Computed values

Calculations on gamma-CuI (F-43m, No. 216) with LDA yield an elastic stiffness c44 of 20.31 GPa, a Poisson's ratio (Voigt–Reuss–Hill average) of 0.396, a longitudinal wave speed c$_L$ in a polycrystal of 3.586 km s⁻¹, a polycrystalline transverse sound velocity of 1.488 km s⁻¹ and an elastic-constant Debye temperature T$_D$ of 170.7 K. When it is measured, the C44 is 18.2 GPa (sphalerite), the longitudinal speed of sound is 2.797 km/s (zincblende, single crystal, 300 K, Hill average of single-crystal constants, ultrasonic pulse) and the Debye temperature is 165 K (from elastic constants, from the elastic constants measured by Hanson et al.).
Calculations on ordered NiGe$_{0.25}$Si$_{0.75}$ (R3, No. 146) with MACE-MPA-0 (machine-learned potential) yield an elastic stiffness c44 of 47.78 GPa.